Calculations on Si3C4P [#215] with DFT-PBEsol yield a bulk modulus of 228 GPa. Calculations on BiSbF6 [#31] with DFT-r2SCAN yield a bulk modulus of 20 GPa. With DFT-r2SCAN, we obtain for Sc3BN [#44] a bulk modulus of 103 GPa. With DFT-r2SCAN, we obtain for SnTiO3 [#79] a bulk modulus of 60 GPa. Experiment gives SnTiO3 (R-3) a bulk modulus of 23 GPa (synchrotron powder diffraction in a diamond anvil cell to 19 GPa). With DFT-r2SCAN, we obtain for BiSm2Te [#166] a bulk modulus of 60 GPa. With DFT-PBEsol, we obtain for In3Li2Ge3 [#164] a bulk modulus of 47 GPa. With DFT-r2SCAN, we obtain for Bi2InAuPt3Te [#156] a bulk modulus of 109 GPa. Calculations on M'-YTaO4 [P2/c] with DFT-r2SCAN yield a bulk modulus of 157 GPa. Calculations on AuZnCuSiTe4 [#82] with DFT-r2SCAN yield a bulk modulus of 55 GPa. Calculations on Rh3Zn2Al [P-3m1] with DFT-r2SCAN yield a bulk modulus of 204 GPa. With DFT-r2SCAN, we obtain for ScCuGe [F-43m] a bulk modulus of 107 GPa. Calculations on Nb2TiHfC2N2 [#123] with DFT-PBEsol yield a bulk modulus of 296 GPa.